Computed values

We ran r2SCAN on tetragonal intermetallic RhCoAl2 [P4/mmm, No. 123] and found that its calculated VBM–CBM gap is 0.00 eV.
When orthorhombic SZO [Imma, No. 74] (-2.4% biaxial strain in the (001) plane) is calculated with PBE, the strain energy per atom is 14.81 meV atom⁻¹ and the half-trace of the in-plane stress tensor (compression negative) is -7.078 GPa.
When tetragonal V2O2Te [I4_1md, No. 109] (at 15 GPa) is calculated with PBEsol, the mean density of states in a window of roughly ±0.2 eV centred on EF is 0.722 states/eV per atom and the maximum spin magnetic moment on a single atom is 0.000 μB.
When monoclinic Ge11Si [Cm, No. 8] (+1% biaxial strain in the (010) plane) is calculated with GFN1-xTB (tight binding), the strain energy per atom is 1.930 meV atom⁻¹ and the half-trace of the in-plane stress tensor (compression negative) is 1.259 GPa.
We ran GFN1-xTB (tight binding) on cubic AlB3P4 [P-43m, No. 215] and found that its ν_VRH is 0.243, its empirical-model Hv is 11.56 GPa, its speed of sound (longitudinal, polycrystalline) is 9.226 km/s, its transverse elastic wave velocity in the polycrystal is 5.372 km/s and its Debye temperature ΘD from the average sound velocity is 730.4 K.
We ran PBEsol on rhombohedral strontium hafnate [R3m, No. 160] (remark: doubtful) and found that its electron effective mass is 0.48 m_e.
We ran PBEsol on Na2La2Ti3O10 [I4/mmm] (+1.5% biaxial strain in the (001) plane) and found that its electron effective mass is 0.61 m_e.
When platinum is calculated with rVV10, the elastic modulus C44 is 57.02 GPa, the ν_VRH is 0.400, the speed of sound (longitudinal, polycrystalline) is 3.820 km/s, the transverse elastic wave velocity in the polycrystal is 1.558 km/s and the Debye temperature ΘD from the average sound velocity is 207.2 K. As measured, it has a C44 of 76 GPa (fcc), a Poisson's ratio of 0.39, a longitudinal speed of sound of 4.131 km/s (298 K, quasi-isotropic), a transverse speed of sound of 1.73 km/s (293 K) and a Debye temperature of 233 K (calorimetric).
When 2H-gallium(II) sulfide (-0.8% biaxial strain in the (0001) plane) is calculated with PBE+D3(BJ), the average volume per atom is 21.2 Å3/atom. Experiment gives unstrained GaS (P63/mmc) a volume of 21.57 Å³/atom (diffraction).
When orthorhombic lead hafnium tin oxide (Pb3HfSn2O9) [Cmmm, No. 65] (at 6 GPa) is calculated with PBEsol, the unit-cell edge length a is 5.708 Å, the b is 17.14 Å, the unit cell dimension c is 4.056 Å, the density is 9.889 g cm⁻³, the average nearest-neighbor distance ⟨dNN⟩ is 2.160 Å and the ⟨dNN⟩ (Sn site, 6-fold coordination) is 2.017 Å.
When TiV2NbO8 [Immm] is calculated with PBEsol, the net spin moment is 0.25 μB/atom.
We ran PET-OMAD-S (machine-learned potential) on orthorhombic intermetallic Ru5Rh [Pmm2, No. 25] (+4.5% uniaxial strain along [100]) and found that its strain energy per atom is 35.05 meV atom⁻¹ and its longitudinal stress in uniaxial tension (+) or compression (−) is 17.61 GPa.
When MoSeTe [P-3m1] (-3.6% biaxial strain in the (0001) plane, other dimensions held) is calculated with LDA, the strain energy per atom is 40.46 meV atom⁻¹ and the half-trace of the in-plane stress tensor (compression negative) is -8.796 GPa.
We ran PBEsol on InN [F-43m] and found that its average volume per atom is 15.4 Å3/atom. In the lab, InN (P63mc) shows a volume of 15.39 Å³/atom (diffraction).
When trigonal Ge3Si [P3m1, No. 156] is calculated with r2SCAN (remark: without LO-TO splitting), the highest Γ-point phonon frequency is 405 1/cm.
We ran PBE on tetragonal La2SbF2Cl [P4mm, No. 99] and found that its calculated VBM–CBM gap is 0.24 eV.